According to r2SCAN+U, Ti6Ba2O13 (C2/m) has a net spin moment of 0.00 μB/atom.
According to a hybrid's calculation of manganese's light (HSE06 ΔSCF on r2SCAN+U's structure, scaled to measurement), perovskite cesium calcium fluoride has a Mn²⁺ emission energy of 2.315 eV.
According to r2SCAN+rVV10, SnPt3K2Se6 (P-3m1) has an enthalpy of formation of -0.76 eV per atom.
According to DFT-r2SCAN, CuCdAlS3 (C2221) has an electron effective mass in the lightest direction of 0.22 m_0, an effective electron mass mn* in the direction of largest mass of 0.24 m_0, an energy of the next band above the CBM at the same k-point, relative to the CBM of 1.13 eV, a minimum CB to CB+1 separation ΔE_min around the CBM of 1.05 eV, a splitting between the spin-up and spin-down conduction band minima of 0.00 eV and a mh* along the lightest direction of 2.01 m_0.